Calculated properties

formula & space group & functional & remark & result & experimental value \\
\hline
triclinic CuSO$_4$·5H$_2$O & P-1, #2 & B3LYP & - & calculated E$_{gap}$ 4.07 eV & - \\
fluorite-type H$_2$La & Fm-3m, #225 & r2SCAN meta-GGA & - & lattice parameter along the a axis 5.673 angstrom & a = 5.667 Å (fluorite, X-ray diffraction) \\
monoclinic HKO & P2$_1$/c, #14 & r2SCAN+rVV10 & - & volume 13.2 Å^3/atom & volume = 14.04 Å³/atom (diffraction) \\
wolframite NiO$_4$W & - & RPBE & - & highest vibrational frequency at Γ including longitudinal-transverse optical splitting 812 cm^-1 & - \\
orthorhombic CdCs$_2$Ge$_3$S$_8$ & P2$_1$2$_1$2$_1$, #19 & revPBE & it relaxed far from the starting structure & volume 35.5 Å^3/atom & volume = 28.32 Å³/atom (293 K, diffraction) \\
sylvite (ClK) & - & HSE06 hybrid DFT & - & optical permittivity ε$_{opt}$ 2.19 & electronic permittivity = 2.2 (sylvite, above 10^12 Hz) \\
cubic Fe$_3$O$_4$ & - & PBE+D3 & D3 may have made this false & spin magnetic moment of Fe 3.38 Bohr magnetons & ordered moment = 3.82 μB (for Fe, A site, polarized neutron diffraction) \\
tetragonal SrC2 & I4/mmm & OFR2 & - & E$_f$ -0.09 eV atom⁻¹ & formation enthalpy = -18 kcal/mol (298 K) \\
sulvanite Cu$_3$S$_4$V & - & optB88-vdW & - & volume 19.7 Å^3/atom & volume = 19.59 Å³/atom (diffraction) \\
alpha-KHF2 & I4/mcm & r2SCAN meta-GGA & - & crystal cohesive energy 3.66 eV atom⁻¹ & - \\
monoclinic LaNbO$_4$ & - & revPBE & - & ε(0) 18.7 & static permittivity = 20 (ceramic, at microwave frequency) \\
Ruddlesden-Popper O$_4$Sr$_2$Ti & - & r2SCAN meta-GGA & - & crystal cohesive energy 6.14 eV atom⁻¹ & - \\
NdVO4 & I41/amd & DFT (PBE) & - & lattice parameter along the a axis 7.426 angstrom; c-axis lattice parameter 6.463 angstrom & a = 7.331, c = 6.436 Å (zircon, powder XRD Rietveld) \\
AgI & F-43m & r2SCAN+rVV10, corrected for spin-orbit coupling & - & E$_f$ -0.23 eV atom⁻¹ & formation enthalpy = -0.3233 eV/atom (zinc blende (γ)) \\
Ni2Si & Pnma & rVV10 & - & B$_0$ 188 GPa & bulk modulus = 147 GPa (Pbnm, third-order Birch-Murnaghan fit to 75 GPa, X-ray diffraction) \\
spinel MnFe2O4 & Fd-3m & r2SCAN+D3 & D3 may have made this false & volume 10.7 Å^3/atom & volume = 10.96 Å³/atom (diffraction) \\